Computed values

Task: estimate the HSEsol result for MnSe [P63/mmc].
Answer: net moment 0.00 μB per atom

Task: estimate the DFT-PBE result for Co4W4Si7 [No. 139].
Answer: energy of formation -0.36 eV per atom

Q: What does HSEsol give for InGaZnO4 [No. 160] (-0.8% biaxial strain in the (0001) plane)?
A: The theoretical band gap is 2.70 eV.
As measured, unstrained InGaZnO4 (R-3m) has a band gap of 3.27 eV (powder, optical gap).

Q: What does PW91 give for Nb2CAs MAX phase?
A: The density of states within about 0.2 eV of the Fermi level is 0.357 states/eV per atom.